{"formula": "BaSrHf2O6", "sg": "P4/mmm", "xc": "r²SCAN", "calculated density [g/cm3]": 7.888, "mean distance to the closest neighbouring atom [Å]": 2.244, "unit-cell parameter a [Å]": 5.867, "lattice parameter c [Å]": 4.146, "average distance d_avg from Hf to the 6 nearest atoms [Å]": 2.074}
{"formula": "tetragonal ZrOS", "sg": "P4/nmm", "case": "(100) face, 19.9 Å film", "xc": "r2SCAN+D3(BJ)", "IP [eV]": 6.1}
{"formula": "theta-Al2O3", "sg": "C2/m", "case": "(100) face, 5.7 Å film", "xc": "GGA-PBEsol", "mean distance to the closest neighbouring atom [Å]": 1.789, "geometric slab thickness excluding atomic radii [Å]": 3.904, "separation of the closest pair of atoms [Å]": 1.770}
{"formula": "HfZr", "sg": "P-6m2", "case": "(11-20) surface, 9.5 Å film", "xc": "GGA-PBEsol", "surface energy per unit area [J m-2]": 1.9}
{"formula": "CoPtAl2", "sg": "Pmc21", "case": "(010) surface, 20.6 Å film", "xc": "GGA-PBE", "remark": "doubtful: it includes the strain energy of another functional's geometry", "surface energy per unit area [J m-2]": 1.9}
{"formula": "GaInSe2", "case": "2D sheet", "xc": "PBE+D3(BJ)", "IP [eV]": 5.3}
{"formula": "Ge4SSeTe2", "sg": "Cm", "case": "(010) face, 10.0 Å film", "xc": "GGA-PBE", "remark": "doubtful: it includes the strain energy of another functional's geometry", "surface energy per unit area [J m-2]": 0.2}
{"formula": "rutile HfO2", "case": "(001) face, 9.6 Å film", "xc": "GGA-PBEsol", "IP [eV]": 6.0}
{"formula": "SnGe2Si2", "sg": "R3m", "xc": "GGA-PBE", "density of states N(E) averaged over approximately EF ± 0.4 eV [states/eV per atom]": 0.073}
{"formula": "NaK2Cl3", "sg": "I4/mmm", "case": "(110) face, 9.3 Å film", "xc": "GGA-PBE", "CBM depth below vacuum [eV]": 1.4}
{"formula": "IrO2", "sg": "P42/mnm", "case": "(100) surface, 4.5 Å film", "xc": "GGA-PBE", "density of states N(E) averaged over approximately EF ± 0.2 eV [states/eV per atom]": 0.971}
{"formula": "AlGaInP3", "sg": "P3m1", "case": "(11-20) face, 7.9 Å film", "xc": "WC", "CBM depth below vacuum [eV]": 4.1}
{"formula": "rock-salt CsCl", "case": "(001) face, 3.4 Å film", "xc": "MACE-MPA-0 (machine-learned potential)", "surface energy per unit area [J m-2]": 0.1}
{"formula": "CdAs2", "sg": "I4_122", "xc": "WC", "calculated Eg [eV]": 0.2, "experiment": "band gap = 1.0 eV (298 K)"}
{"formula": "altaite (PbTe)", "case": "Al replacing Pb, 1 in 16", "xc": "GGA-PBEsol", "unit-cell parameter a [Å]": 6.411, "mean dopant–neighbour distance over the 6 closest atoms [Å]": 3.000, "change in cell volume per atom [%]": -1.590}
{"formula": "K2As2SnS6", "sg": "P-3", "case": "Si substituting for As, 1 in 6", "xc": "GGA-PBEsol", "energy of substitution [eV]": 0.3}
{"formula": "fluorite-type CoSi2", "sg": "Fm-3m", "xc": "AM05", "density of states N(E) averaged over approximately EF ± 0.4 eV [states/eV per atom]": 0.353}
{"formula": "CaRuN2", "sg": "R3m", "case": "neutral Ca vacancy, 28-atom cell, from the pure elements", "xc": "r²SCAN", "remark": "doubtful: it includes the strain energy of another functional's geometry", "formation energy [eV]": 2.7}
{"formula": "Sc2YN3", "sg": "C2/m", "case": "Zr replacing Y, 1 in 5", "xc": "MACE-MPA-0 (machine-learned potential)", "energy of substitution [eV]": -0.9}
{"formula": "GeSi2N4", "sg": "Pm", "case": "O replacing N (site 5 of 8), 1 in 16", "xc": "GGA-PBEsol", "remark": "doubtful", "total magnetization of the cell [μ_B]": 0.166, "maximum local spin moment [μ_B]": 0.021}
{"formula": "Mo2Se3Te", "sg": "Cm", "xc": "PET-OMat-S+D3(BJ) (machine-learned potential)", "formation energy [eV per atom]": -0.6}
{"formula": "Li2Se", "sg": "Immm", "case": "Zn replacing Li, under +0.5% of biaxial strain in the (110) plane, 12.5% Zn", "xc": "PW91", "remark": "doubtful: the moment doesn't fit the electron count, so bands are partly filled on this k-mesh", "total magnetization of the cell [μ_B]": 0.716, "maximum local spin moment [μ_B]": 0.413}
{"formula": "Pb2SSe", "sg": "P2/m", "case": "(110) face, 11.0 Å film", "xc": "GGA-PBEsol", "IP [eV]": 4.8}
{"formula": "Cd2Li4SiGeO8", "sg": "Pm", "case": "neutral missing Li atom (site 1 of 2), 32-atom cell, from the pure elements", "xc": "r2SCAN+D3(BJ)-ATM", "remark": "doubtful: it includes the strain energy of another functional's geometry", "formation energy [eV]": 5.8}
{"formula": "MoW", "sg": "Cmmm", "case": "(010) face, 6.7 Å film", "xc": "PET-OMAD-S (machine-learned potential)", "surface energy per unit area [J m-2]": 3.3}
{"formula": "δ-WN", "sg": "P-6m2", "xc": "GGA-PBEsol", "unit-cell parameter a [Å]": 2.849, "lattice parameter c [Å]": 2.875, "experiment": "a = 2.89, c = 2.83 Å (diffraction)"}
{"formula": "NaCl-type SnTe", "case": "(110) face, 9.0 Å film", "xc": "LDA", "remark": "doubtful: it includes the strain energy of another functional's geometry", "surface energy per unit area [J m-2]": 0.4}
{"formula": "MoSeTe", "sg": "P63mc", "case": "sheet, 4 layers", "xc": "PBE+D3(BJ)", "calculated Eg [eV]": 0.0}
{"formula": "Al3PAs2", "sg": "P3m1", "case": "(11-20) surface, 7.9 Å film", "xc": "HSEsol", "calculated Eg [eV]": 1.9}
{"formula": "ZrGeTe", "sg": "P4/nmm", "case": "(100) face, 7.7 Å film", "xc": "GGA-PBE", "mean distance to the closest neighbouring atom [Å]": 2.819, "geometric slab thickness excluding atomic radii [Å]": 6.332, "separation of the closest pair of atoms [Å]": 2.672}
{"formula": "K2AlBZrO6", "sg": "R3m", "xc": "GGA-PBEsol", "remark": "doubtful", "directionally averaged hole effective mass (harmonic mean) [mₑ]": 1.785}
{"formula": "GaLaBaO4", "sg": "I4mm", "case": "(100) face, 6.0 Å film", "xc": "GGA-PBE", "mean distance to the closest neighbouring atom [Å]": 2.101, "geometric slab thickness excluding atomic radii [Å]": 4.320, "separation of the closest pair of atoms [Å]": 1.902}